DFT results

Compound  Space group  System  observed  Method  Remark  Result
trigonal WMo3SSe7  P3m1, No. 156  neutral sulfur-on-selenium antisite defect (S_Se) (site 2 of 7), 36-atom cell  -  GFN1-xTB (tight binding)  doubtful: it relaxed to a cell whose proportions differ from the given one's by over 8%  theoretical widest DOS gap near the Fermi level E_F 0.632 eV; theoretical energy separation between the highest filled and lowest empty states 0.632 eV
monoclinic ordered In0.5Ga1.5O3  Cm, No. 8  neutral vacancy on the oxygen sublattice (V_O) (site 2 of 6), 30-atom cell  In0.5Ga1.5O3 (alloy, monoclinic beta-Ga2O3 type (dominant), C2/m): band gap = 4.55 eV (film)  HSE06@PBE  -  theoretical widest DOS gap near the Fermi level E_F 2.618 eV; theoretical energy separation between the highest filled and lowest empty states 2.618 eV
stishovite (SiO2)  P42/mnm  N substituting for O, 1 in 16  undoped SiO2 (P42/mnm): optical gap = 8.75 eV (single crystal, 290 K, optical absorption threshold)  HSE06@PBE  -  theoretical widest DOS gap near the Fermi level E_F 4.486 eV; theoretical energy separation between the highest filled and lowest empty states 2.796 eV; net spin magnetic moment per cell 1 μB; highest spin moment of any atom 0.288 μB
tetragonal ThSiO4  I41/amd, No. 141  neutral vacancy on the thorium sublattice (V_Th), 36-atom cell  -  hybrid DFT (HSE06)  -  theoretical widest DOS gap near the Fermi level E_F 4.401 eV; theoretical energy separation between the highest filled and lowest empty states 1.477 eV; net spin magnetic moment per cell 4 μB; highest spin moment of any atom 0.402 μB
monoclinic SnGeSiN4  Cm, No. 8  -  -  optB88-vdW  -  theoretical widest DOS gap near the Fermi level E_F 1.109 eV; theoretical energy separation between the highest filled and lowest empty states 1.109 eV
orthorhombic ordered Ge1.5Si1.5N4  Imm2, No. 44  neutral silicon-on-germanium antisite defect (Si_Ge) (4-fold site), 28-atom cell  -  DFT (PBE)  -  theoretical widest DOS gap near the Fermi level E_F 1.909 eV; theoretical energy separation between the highest filled and lowest empty states 1.909 eV
NaCl-type SrO  -  barium substituting for strontium (Ba_Sr), 1 in 16  undoped SrO (Fm-3m): band gap = 5.77 eV  PBE0@PBE  -  theoretical widest DOS gap near the Fermi level E_F 5.465 eV; theoretical energy separation between the highest filled and lowest empty states 5.465 eV
anduoite (RuAs2)  -  iridium substituting for ruthenium (Ir_Ru), 1 in 8  undoped RuAs2 (Pnnm): optical gap = 0.8 eV (powder, 295 K, approximate, diffuse reflectance)  hybrid DFT (HSE06)  -  theoretical widest DOS gap near the Fermi level E_F 0.731 eV; theoretical energy separation between the highest filled and lowest empty states 0.000 eV